First-principles data

Compound & Symmetry & Case & Method & Remark & ω$_{max}$(Γ) [cm-1] & experiment \\
\hline
HfTi$_{3}$Si$_{2}$C$_{6}$ & P3m1, No. 156 & - & MACE-MPA-0 (machine-learned potential) & without LO-TO splitting & 680 & - \\
RbTaF$_{3}$ & Pm-3m, No. 221 & under biaxial strain of -2.25% in the (001) plane & DFT (LDA) & without LO-TO splitting & 559 & - \\
RbMoSO$_{6}$ & P312, No. 149 & - & DFT (PBEsol) & doubtful; without LO-TO splitting & 787 & - \\
In3Ga2P3Sb2 & R3m & +3% uniaxial strain along [1-100], other dimensions held & DFT (r2SCAN) & without LO-TO splitting & 346 & - \\
CdHgSTe & Cm & +2.4% shear strain between [010] and [001] & DFT (PBEsol) & without LO-TO splitting & 274 & - \\
SrRhSn & P4/nmm, No. 129 & uniaxial strain ε = +2% along [110] & DFT (r2SCAN) & without LO-TO splitting & 185 & - \\
MgLuAlO$_{4}$ & Imma, No. 74 & uniaxial strain ε = -1% along [010] & DFT (r2SCAN) & without LO-TO splitting & 676 & - \\
YGa$_{2}$Si$_{2}$ & P-3m1, No. 164 & - & PET-OMat-S (machine-learned potential) & without LO-TO splitting & 293 & - \\
Lu$_{2}$Sc$_{3}$In$_{2}$N$_{7}$ & R3m, No. 160 & - & MACE-MPA-0 (machine-learned potential) & without LO-TO splitting & 602 & - \\
PdNi$_{2}$Ge$_{4}$ & R-3m, No. 166 & - & DFT (PBEsol) & without LO-TO splitting & 268 & - \\
delta-AuSn & P6$_{3}$/mmc, No. 194 & uniaxial strain ε = -0.5% along [0001] & hybrid DFT (HSE06) & without LO-TO splitting & 158 & - \\
Cs2Al2As2S & C2/m & at 4 GPa & B3LYP & without LO-TO splitting & 430 & - \\
Al$_{6}$P$_{3}$AsSb$_{2}$ & P3m1, No. 156 & uniaxial strain ε = +1% along [0001] & DFT (PBEsol) & without LO-TO splitting & 423 & - \\
Mn$_{2}$Sn & I4/mmm, No. 139 & - & PET-OMat-S (machine-learned potential) & without LO-TO splitting & 214 & - \\
SrZnGa$_{4}$ & P6/mmm, No. 191 & - & hybrid DFT (HSE06) & without LO-TO splitting & 181 & - \\
In$_{2}$GaTeSe$_{2}$ & P3m1, No. 156 & uniaxial ε_[11-20] = +1.6%, ε$_{⊥}$ = 0 & r2SCAN+D3(BJ) & without LO-TO splitting & 256 & - \\
GeTe & Pmn21 & - & rVV10 & without LO-TO splitting & 140 & GeTe (rhombohedral, R3m): highest zone-centre phonon 122 cm⁻¹ (A1 mode, Raman) \\
Y3CuPbS7 & P63 & - & DFT (PBEsol) & without LO-TO splitting & 348 & - \\
MgHgZn$_{2}$S$_{4}$ & R3m, No. 160 & - & DFT (r2SCAN) & without LO-TO splitting & 383 & - \\
ordered Hf$_{0.75}$Zr$_{0.25}$O$_{2}$ & P2/m, No. 10 & - & DFT (r2SCAN) & without LO-TO splitting & 796 & - \\
InGa$_{3}$PSb$_{2}$As & Pmm2, No. 25 & uniaxial strain ε = -2% along [001] & DFT (PBEsol) & without LO-TO splitting & 310 & - \\
CsSrIrH$_{6}$ & F-43m, No. 216 & - & DFT (PBEsol) & without LO-TO splitting & 1992 & - \\
CaMgZn$_{2}$Al & I-4m2, No. 119 & under biaxial strain of +0.75% in the (001) plane & DFT (r2SCAN) & without LO-TO splitting & 267 & - \\
Ga$_{4}$SiO$_{4}$ & I-4, No. 82 & - & DFT (PBEsol) & without LO-TO splitting & 545 & - \\
ZrRh2Au & P4/mmm & on the lattice of ZrRh2Cu & DFT (r2SCAN) & without LO-TO splitting & 241 & - \\
CdNi2Ga & P4/mmm & - & DFT (PBEsol) & without LO-TO splitting & 230 & - \\
HgZn$_{2}$Te$_{3}$ & P3m1, No. 156 & applied [1-100]–[11-20] shear of +3.6% & DFT (r2SCAN) & without LO-TO splitting & 184 & - \\
Sr2Zn2Al & Immm & - & DFT (LDA) & without LO-TO splitting & 289 & - \\
In$_{2}$Al$_{2}$P$_{3}$N & Pmm2, No. 25 & - & DFT (r2SCAN) & without LO-TO splitting & 490 & - \\
Ga$_{3}$AlP$_{3}$Sb & R3m, No. 160 & - & GAM & without LO-TO splitting & 382 & - \\
GaAs & - & applied [001]–[110] shear of +2.25% & hybrid DFT (HSE06) & without LO-TO splitting & 271 & unstrained GaAs (F-43m): highest zone-centre phonon 269.1 cm⁻¹ (polycrystal, 295 K, micro-Raman) \\
Ge3Si3C2 & Pmm2 & at 6 GPa & DFT (r2SCAN) & without LO-TO splitting & 663 & - \\